{"formula": "C₅H₈F₄N₂O", "sg": "C2/c", "case": "at 0.5 GPa", "xc": "DD-RSH-CAM", "calculated minimum direct band gap [eV]": 9.975}
{"formula": "BeCdZnSe₃", "sg": "Imm2", "case": "-2.4% uniaxial strain along [010]", "xc": "r²SCAN", "calculated minimum direct band gap [eV]": 1.844}
{"formula": "Y₄In₃GaO₁₂", "sg": "P-1", "xc": "GW (G₀W₀@r²SCAN)", "calculated minimum direct band gap [eV]": 4.649}
{"formula": "ZnSnSSe", "sg": "P6₃mc", "case": "+1% biaxial strain in the (0001) plane, other dimensions held", "xc": "revM11", "calculated minimum direct band gap [eV]": 5.356}
{"formula": "MgCd2Zn3Te6", "sg": "P3m1", "xc": "GW (G₀W₀@r²SCAN)", "calculated minimum direct band gap [eV]": 2.062}
{"formula": "PbHg₃Te₄", "sg": "I-42m", "xc": "SCAN+rVV10", "calculated minimum direct band gap [eV]": 0.861}
{"formula": "C6H14F2N2O10Sn2", "sg": "P-1", "case": "at 1 GPa", "xc": "HSE06", "calculated minimum direct band gap [eV]": 3.894, "hole conductivity effective mass (directional harmonic mean) [mₑ]": 2.244}
{"formula": "Zn₂PbSe₄", "sg": "I-4", "xc": "evGW@r²SCAN", "calculated minimum direct band gap [eV]": 0.879}
{"formula": "C2N2O", "sg": "Pbca", "xc": "r²SCAN0", "calculated minimum direct band gap [eV]": 7.770}
{"formula": "LiBa₄TaNb₂O₁₂", "sg": "I4/mmm", "xc": "evGW@r²SCAN", "calculated minimum direct band gap [eV]": 4.873}
{"formula": "C₂₄H₁₄N₂O₂Se₂", "sg": "P2₁/c", "xc": "PBEsol", "calculated minimum direct band gap [eV]": 0.945}
{"formula": "Sc₆WO₁₂", "sg": "R-3", "case": "-2% uniaxial strain along [1-100]", "xc": "r²SCAN", "calculated minimum direct band gap [eV]": 3.704}
{"formula": "β-KrF₂", "sg": "P4₂/mnm", "xc": "rVV10", "calculated minimum direct band gap [eV]": 2.590}
{"formula": "Cd4HgSe2Te3", "sg": "R3m", "case": "at 2 GPa", "xc": "HSE06", "calculated minimum direct band gap [eV]": 0.823}
{"formula": "Ba₂ScNbO₆", "sg": "Amm2", "case": "-3% biaxial strain in the (010) plane", "xc": "HSE06", "calculated minimum direct band gap [eV]": 2.367}
{"formula": "AuCl3", "sg": "P21/c", "case": "at 2 GPa", "xc": "B1WC", "calculated minimum direct band gap [eV]": 2.419}
{"formula": "double perovskite Ca₂LaNbO₆", "case": "-1% uniaxial strain along [001]", "xc": "HSE06", "calculated minimum direct band gap [eV]": 5.051}
{"formula": "KCdCO₃F", "sg": "P-6m2", "xc": "HSE06@PBE", "calculated minimum direct band gap [eV]": 3.757, "lab value": "optical gap 5.11 eV (powder, diffuse reflectance)"}
{"formula": "Mg₂Ti₂Ir₂InAl", "sg": "P-4m2", "xc": "HSEsol", "calculated minimum direct band gap [eV]": 1.529, "median photon energy hν for optical transitions [eV]": 3.220}
{"formula": "PbCl₂F", "sg": "I4/mmm", "xc": "evGW@r²SCAN", "calculated minimum direct band gap [eV]": 3.572}
{"formula": "TlCuSe", "sg": "P4/nmm", "xc": "r²SCAN+rVV10", "remark": "doubtful: the gap is so narrow that the bands may be crossed or inverted", "calculated minimum direct band gap [eV]": 0.938}
{"formula": "CaV₂O₆", "sg": "P4/mmm", "case": "on the lattice of CaTa2O6", "xc": "r²SCAN", "remark": "doubtful: the gap is so narrow that the bands may be crossed or inverted", "calculated minimum direct band gap [eV]": 0.492}
{"formula": "Ge₂H₄O₂SSe", "sg": "Pc", "xc": "DSH", "calculated minimum direct band gap [eV]": 4.820}
{"formula": "CsMg₂Hg₂As₃", "sg": "Pmmm", "xc": "SCAN0", "calculated minimum direct band gap [eV]": 1.217}
{"formula": "SrCaSn₂O₆", "sg": "P4/mmm", "case": "on the lattice of BaCaSn2O6", "xc": "GW (G₀W₀@HSE06)", "calculated minimum direct band gap [eV]": 3.845}
{"formula": "MgMoN₂", "sg": "P6₃/mmc", "case": "+1.5% biaxial strain in the (0001) plane", "xc": "GW (G₀W₀@PBEsol)", "calculated minimum direct band gap [eV]": 2.033}
{"formula": "Sb2S7", "sg": "P-1", "xc": "PBE0", "calculated minimum direct band gap [eV]": 2.733}
{"formula": "Tl₂SnCl₆", "sg": "Fm-3m", "xc": "HSE06@PBE", "calculated minimum direct band gap [eV]": 3.654}
{"formula": "SnSiO4", "sg": "P312", "case": "+1.5% biaxial strain in the (0001) plane", "xc": "PBEsol0", "calculated minimum direct band gap [eV]": 4.541}
{"formula": "BaSrTiS₄", "sg": "I4mm", "case": "on the lattice of BaSrZrS4", "xc": "B3PW91", "calculated minimum direct band gap [eV]": 1.357}
{"formula": "CsCN", "sg": "R3m", "xc": "BEEF-vdW", "calculated minimum direct band gap [eV]": 5.721}
{"formula": "C₂F₆Se", "sg": "P2₁/m", "case": "at 4.5 GPa", "xc": "r²SCAN0", "calculated minimum direct band gap [eV]": 5.385}